Computed values

Compound & Symmetry & Case & lab value & Functional & Volume [Å³ per atom] \\
\hline
ordered In$_{0.75}$Ga$_{0.25}$Te$_{0.5}$Se$_{0.5}$ & No. 156 & - & - & SevenNet-0+D3(BJ) (machine-learned potential) & 31.1 \\
ordered SnS$_{0.8}$Se$_{0.2}$ & No. 71 & - & - & PBE & 25.5 \\
B1 InN & - & - & InN (P63mc): volume = 15.39 Å³/atom (diffraction) & PBEsol & 12.6 \\
ordered GaP$_{0.25}$As$_{0.25}$Sb$_{0.5}$ & No. 6 & under uniaxial strain of -2.4% in the [100] direction & - & PBE+D3 & 25.6 \\
titanium oxide (Ti$_2$O$_3$) & No. 163 & - & Ti2O3 (R-3c): volume = 10.53 Å³/atom (diffraction) & PET-OMat-S (machine-learned potential) & 11.0 \\
Y2ScAlN4 & R3m & R3m order with 30% unlike pairs & - & PET-OMat-S+D3(BJ) (machine-learned potential) & 12.0 \\
Fe-Co-Ag compound Fe$_2$Co$_3$Ag$_3$ & No. 99 & under uniaxial strain of +2.4% in the [100] direction & - & SevenNet-0 (machine-learned potential) & 13.6 \\
Nb4CN2 & I4/mmm & - & - & PBEsol & 11.9 \\
Ag-Ni-Cu compound AgNiCu$_2$ & No. 99 & - & - & PBEsol & 12.4 \\
PbSi9 & I-4 & - & - & PET-OMat-S (machine-learned potential) & 22.0 \\
ordered Ga$_{0.4}$Al$_{0.6}$As & No. 160 & - & - & PET-OMAD-S (machine-learned potential) & 22.8 \\
hexagonal Cr1 Mn3 O7 Si1 & P6_3 & - & - & PBE+U & 11.6 \\
RbNaHI & No. 99 & under uniaxial strain of -1% in the [001] direction & - & PBE & 34.9 \\
ordered Cd$_{0.2}$Zn$_{0.8}$Te & No. 119 & P = 4 GPa & - & PBEsol & 27.2 \\
ordered Hf$_{0.25}$Ti$_{0.75}$O$_2$ & No. 8 & +3.6% (001) biaxial strain & - & PBEsol & 13.0 \\
ordered CuIn$_{0.5}$Al$_{0.5}$O$_2$ & No. 164 & - & - & LDA & 11.4 \\
ordered AgAl$_{0.5}$Ga$_{0.5}$S$_2$ & No. 82 & - & - & r2SCAN & 21.4 \\
rutile SnO2 & P42/mnm & at 12 GPa & SnO2 (P42/mnm) at ambient pressure: volume = 11.92 Å³/atom (diffraction) & PBEsol & 11.6 \\
L10 TiRh & - & - & volume = 14.95 Å³/atom (diffraction) & r2SCAN & 14.8 \\
ordered MoSe$_{0.5}$Te$_{1.5}$ & No. 156 & under uniaxial strain of +1% in the [0001] direction & - & rVV10 & 25.4 \\
ordered Sn$_{0.625}$Ge$_{0.375}$O & No. 8 & P = 1.5 GPa & - & rev-vdW-DF2 & 16.0 \\
Ti-Ta-Ag-Cu compound TiTaAgCu$_2$ & No. 107 & - & - & MACE-MPA-0 (machine-learned potential) & 15.3 \\
gray selenium (Se) & - & - & volume = 27.10 Å³/atom (diffraction) & PBE+D3(BJ) & 24.2 \\
Nb$_2$CSi & No. 166 & - & - & PET-MAD-S 1.6 (machine-learned potential) & 14.1 \\